Simulation summary

Q: What does r2SCAN+rVV10 give for BiO₄N (Pcca)?
A: The computed E_gap is 3.07 eV.

Task: estimate the r2SCAN+D4 result for ThNI (R3̄m).
Answer: average volume per atom 26.6 A^3/atom

Q: What does r2SCAN+rVV10 give for I-Cu2WS4 (I-42m)?
A: The mass density is 4.96 g/cc, the formation energy ΔEcp relative to the most competing phases is 39 meV per atom and the cohesion energy is 4.66 eV atom⁻¹.

Task: estimate the PET-MAD (on structures that it relaxed, not DFT) result for the (121) face of Cu₄Nd₃Ge₄ (Immm).
Answer: activation energy for dissociative chemisorption of H₂(g) (ML potential energies and geometries) 0.00 eV

Task: estimate the PBEsol result for CuRh₂ (Pmmn).
Answer: enthalpy of formation 0.04 eV atom⁻¹

Task: estimate the PBE hop and exchange barriers with kinetic Monte Carlo result for Cu on Pd(100), at 370 K and 0.001 ML/s.
Answer: proportion of atoms entering the seed by place exchange 3.10 %

Q: What does r2SCAN, with faces that a learned potential relaxed and DFT didn't give for Si₂CN₄ (Aea2)?
A: The 5 nm particle formation energy from slabs optimized with a machine learning potential rather than DFT is -0.571 eV atom⁻¹.

Task: estimate the VASP (PBEsol) result for MoSe₂:Nb ([Nb] = 10^19.3 cm⁻³, growth temperature 800 °C, anion share 0.75) (remark: an upper limit).
Answer: log₁₀(compensating charge density/cm⁻³) 12

Task: estimate the r2SCAN+rVV10 result for the (001) surface of Ba2Ru3ZnP4 (P4/nmm).
Answer: surface energy per unit area 0.89 J m-2

Task: estimate the an optimally tuned hybrid with spin-orbit coupling result for GaYGeO₅ (Pbam).
Answer: computed E_gap 6.26 eV

Task: estimate the VASP (PBEsol) result for magnesium-doped GaP containing 45 mol% InP, with a dopant concentration of 10^17 cm⁻³, after growth in 10^−1 bar of hydrogen at 1000 °C and anion share 0.5 followed by annealing at 475 °C.
Answer: log10 of the hole concentration in cm⁻³ 16.98, decimal logarithm of the solubility in atoms per cubic centimetre 19.46 and supersaturation in energy terms -0.732 eV

Task: estimate the PBE result for the (311) face of C15 W₂Hf (Fd3̄m).
Answer: surface energy per unit area 3.02 J m-2

Task: estimate the HSE (33% exchange) with PBEsol spin-orbit shift result for ZnTe:P ([P] = 10^19.3 cm⁻³, growth temperature 1000 °C, anion share 0.33).
Answer: acceptor level measured from the valence-band edge 0.0447 eV

Task: estimate the HSE06 result for cubic perovskite ZnKF₃.
Answer: computed direct band gap 8.07 eV

Q: What does r2SCAN give for Fe₂YGe₂ (I4/mmm)?
A: The enthalpy of formation is -0.47 eV atom⁻¹.

Task: estimate the r2SCAN result for a V_O⁰ center in Si₄BAsO₁₂ (P1).
Answer: ΔM_tot per vacancy 0.00 Bohr magnetons

Q: What does r2SCAN+rVV10 give for Ba11Te3Se6F4 (R-3m)?
A: The magnetic moment is 0.00 μB/atom.

Q: What does LDA give for BaIn2Te4 (Cccm) (compare: elements)?
A: The DFT-LDA bandgap Eg is 0.75 eV.

Task: estimate the PBE result for the (111) face of Ac₃Ba (Pm3̄m).
Answer: work function 2.79 eV

Q: What does DD-r2SCANH with spin-orbit coupling give for CuLaSe₂ (P2₁/c)?
A: The computed E_gap is 1.76 eV.

Task: estimate the r2SCAN result for Mn3GaAl5Ge (Cmcm).
Answer: average volume per atom 14.9 A^3/atom

Task: estimate the HSE06 result for SnMgO₃ (Pnma).
Answer: computed E_gap 3.99 eV
As measured, SnMgO3 (phase not stated) has an optical gap of 3.38 eV (film, direct allowed, spray-deposited from 1:1 Mg:Sn solution, annealed at 500 C, Tauc plot).

Task: estimate the r2SCAN result for CoNdGe₃ (I4mm).
Answer: average volume per atom 18.1 A^3/atom

Q: What does r2SCAN give for AlLiSiO₄ (I2₁2₁2₁)?
A: The average volume per atom is 10.1 A^3/atom.
In experiments on AlLiSiO4 (Pna21), the volume is 11.54 Å³/atom (diffraction).